Calculated properties

tetragonal Ga₂Se₃ (I4₁md), +2.4% biaxial strain in the (001) plane
functional: SOGGA
lowest optical phonon frequency at Γ (imaginary shown as negative): 40.18 cm⁻¹
mean high-frequency relative permittivity: 6.147
directionally averaged long-wavelength refractive index: 2.479
refractive index difference n_e − n_o: -0.118
experimental value: unstrained Ga2Se3 (F-43m): refractive index = 2.7 (Wemple-DiDomenico fit to the index from reflectance below the gap); unstrained Ga2Se3 (phase not stated): electronic permittivity = 8.9

tetragonal Sn₄AuCo (P4/mmm)
functional: GGA-PBEsol
N(E) within ~0.4 eV of E_F: 0.505 states/eV per atom

monoclinic Al₂Sc₂InYN₆ (Cm), +1.5% shear strain between [001] and [010]
functional: PET-OMAD-S (machine-learned potential)
E_strain: 1.155 meV per atom
shear stress: 2.240 GPa

orthorhombic Pb₃SeTe₂ (Immm), -1% biaxial strain in the (001) plane
functional: LDA
E_strain: 1.982 meV per atom
average in-plane stress (σ_xx + σ_yy)/2 (tensile > 0): -1.049 GPa

monoclinic SnLiCsBr₄Cl₂ (C2), -1% biaxial strain in the (001) plane
functional: HSE
computed electronic band gap: 3.40 eV

CaTaNO2 (I4/mcm)
functional: r²SCAN+D3(BJ)
conduction-band effective mass: 0.37 m_e

cubic RuYK₂O₆ (Fm3̄m)
functional: PET-OMAD-S (machine-learned potential)
polycrystalline longitudinal sound velocity: 6.815 km/s
polycrystalline transverse sound velocity: 3.804 km/s
Debye temperature from elastic wave velocities: 527.1 K

matlockite-type BaFCl, +1.2% shear strain between [001] and [110]
functional: r²SCAN
nearest-neighbor distance averaged over all atoms: 2.840 Å
shortest Cl–neighbor distance in the first coordination shell: 3.226 Å
longest Cl bond length in the first coordination shell: 3.369 Å

tetragonal Hf₃Si₂ (P4/mbm), -1% biaxial strain in the (001) plane
functional: PET-OMat-S (machine-learned potential)
E_strain: 3.221 meV per atom
average in-plane stress (σ_xx + σ_yy)/2 (tensile > 0): -2.894 GPa

MgZrZn2 (Amm2)
functional: GGA-PBEsol
atomic volume: 17.6 Å^3/atom

Hg2ZnSeTe2 (Imm2)
functional: r²SCAN
a: 4.414 Å
b lattice parameter: 4.452 Å
length of lattice vector c: 18.91 Å
density: 7.158 g/cm3
nearest-neighbor distance averaged over all atoms: 2.676 Å
shortest Se–neighbor distance in the first coordination shell: 2.533 Å

open-framework Si (Si24), -0.8% uniaxial strain along [010]
functional: LDA
remark: without LO-TO splitting
highest optical phonon frequency at Γ: 540 cm⁻¹
experimental value: unstrained Si (Fd-3m): highest zone-centre phonon = 520 cm⁻¹ (Raman scattering)

orthorhombic AsInO₃ (Pna2₁)
functional: GGA-PBEsol
Debye temperature from elastic wave velocities: 399.9 K

VPd2Ag (P4/mmm)
functional: LDA
N(E) within ~0.2 eV of E_F: 0.908 states/eV per atom
average electron speed at the Fermi level: 3.514 10⁵ m/s
shear modulus (VRH average): 71.73 GPa
E_VRH: 191.9 GPa
elastic stiffness coefficient c11: 328.7 GPa
elastic stiffness coefficient c12: 109.4 GPa

trigonal Ir₉Fe₂Cr (P3̄m1)
functional: BLYP
N(E) within ~0.4 eV of E_F: 1.113 states/eV per atom
spin polarisation near the Fermi level: 17.29 %
max. atomic spin moment m_s: 2.536 μB

monoclinic ordered SrCaSi₀.₅Ge₀.₅O₄ (C2)
functional: HISS
shear modulus (VRH average): 41.47 GPa
E_VRH: 109.1 GPa
ω_max(Γ) of the simulation cell: 926.5 cm⁻¹
excess enthalpy over a mechanical mixture of F222 Sr₄SiGeO₈ and F222 Ca₄SiGeO₈: -0.352 meV per atom
ν (Hill average): 0.315
polycrystalline longitudinal sound velocity: 6.183 km/s

cubic Na₃SeH (Pm3̄m)
functional: HSE
computed electronic band gap: 3.82 eV

zinc-blende InP (F-43m)
functional: GGA-PBEsol
atomic volume: 25.4 Å^3/atom
experimental value: volume = 25.03 Å³/atom (diffraction)

trigonal Hf₃S₅Te (P31m)
functional: rSCAN
conduction-band effective mass: 0.59 m_e

KBC (P-6m2)
functional: PET-OMAD-S (machine-learned potential)
elastic stiffness coefficient c44: 62.12 GPa
ν (Hill average): 0.140
polycrystalline longitudinal sound velocity: 9.142 km/s
polycrystalline transverse sound velocity: 5.913 km/s
Debye temperature from elastic wave velocities: 860.5 K

NaHSe (P21/m)
functional: EV93
mean high-frequency relative permittivity: 3.425
directionally averaged long-wavelength refractive index: 1.851

monoclinic ordered RbSi₀.₅Ge₀.₅H₃ (Pm)
functional: GGA-PBEsol
formation enthalpy: -0.16 eV/atom

AlAs, +1.5% biaxial strain in the (001) plane
functional: r²SCAN
lowest optical phonon frequency at Γ (imaginary shown as negative): 350.6 cm⁻¹
average lattice thermal conductivity at 300 K: 98.86 W/mK
in-plane (⊥ c) lattice thermal conductivity at 300 K: 100.6 W/mK
κ_L along the c axis at 300 K: 95.45 W/mK
κ_l,avg (300 K, no isotope scattering): 98.86 W/mK
experimental value: unstrained AlAs (F-43m): thermal conductivity = 84 W/(m K) (bulk, approximate value), thermal conductivity = 91 W/(m K) (300 K, handbook value); unstrained AlAs (zincblende, F-43m): thermal conductivity = 0.8 W/(cm K)

orthorhombic GaAlCaPo₄ (I222)
functional: r²SCAN
formation enthalpy: -0.61 eV/atom